Computed values

Compound  Space group  Method  Volume [Å^3/atom]  measured
Fe₃Y  R3̄m, No. 166  SevenNet-l3i5 (machine-learned potential)  15.4  -
Li₂NbO₆Ta  R3, No. 146  DFT (LDA)  10.2  -
ordered ZnS₀.₅Se₀.₅  R3m, No. 160  DFT-PBE  21.8  -
1T-Se₂Sn  P3̄m1, No. 164  PET-MAD-S 1.6+D3(BJ) (machine-learned potential)  26.1  volume 25.74 Å³/atom (diffraction)
InN₃Sc₂  Immm, No. 71  SevenNet-0 (machine-learned potential)  12.0  -
ordered GaSb₀.₇₅As₀.₂₅  P4̄3m, No. 215  DFT-PBE  28.4  -
3C-CSi  -  Tersoff (force field)  10.4  volume 10.35 Å³/atom (diffraction)
B1 OZn  -  DFT-PBEsol  9.8  OZn (P63mc): volume 11.90 Å³/atom (293 K, diffraction)
INa  Fm3̄m, No. 225  PET-OMat-S (machine-learned potential)  34.9  volume 33.90 Å³/atom (diffraction)
HfN₂Nb  P6̄m2, No. 187  PET-MAD-S 1.6 (machine-learned potential)  11.1  -
ordered Sn₀.₅Ge₀.₅O₂  P4̄2₁m, No. 113  SevenNet-l3i5 (machine-learned potential)  11.2  -
PtPdSi2  Pmc21  DFT-PBEsol  14.7  -
rock-salt PbTe  Fm-3m  LAK  37.8  volume 33.90 Å³/atom (diffraction)
jadeite (AlNaO₆Si₂)  -  DFT-PBEsol  10.2  volume 10.02 Å³/atom (2 K, diffraction)
NaLiGa8  C2/m  PET-OMat-S (machine-learned potential)  20.1  -
MoSi₆W₂  Fmmm, No. 69  MACE-MPA-0 (machine-learned potential)  13.5  -